Calculated properties

PdTe2 (P-3m1) by revPBE => cell parameter a 4.127 angstrom, unit-cell parameter c 5.277 angstrom; vs experiment: a = 4.037, c = 5.132 Å (CdI2 type, 300 K, powder XRD refinement)
vacancy-ordered double perovskite Cs2TeI6 by BEEF-vdW => cell parameter a 12.249 angstrom; vs experiment: a = 11.709 Å (300 K, time-of-flight neutron powder diffraction)
vacancy-ordered double perovskite Rb2TeBr6, geometry: r2SCAN-rVV10 by LC-ωPBE => calculated energy band gap 6.5 eV; vs experiment: optical gap 2.19 eV (optical)
D024 ZrPd3 (P6_3/mmc) by r2SCAN-L => volume 16 Å^3/atom; vs experiment: volume 15.74 Å³/atom (diffraction)
Ag8SiS6 (Pna2_1) by PBE0 => volume 20 Å^3/atom; vs experiment: volume 19.59 Å³/atom (diffraction)
RbInS2 (C2/c) by MS2 => volume 30 Å^3/atom; vs experiment: volume 29.33 Å³/atom (diffraction)
hexagonal WC by DFT (PBEsol) => K_0 410 GPa; vs experiment: bulk modulus 384 GPa (multi-anvil XRD equation of state)
matlockite-type BaClF by HSEsol => cell parameter a 4.346 angstrom, unit-cell parameter c 7.157 angstrom; vs experiment: a = 4.38, c = 7.23 Å (E01 type, X-ray diffraction)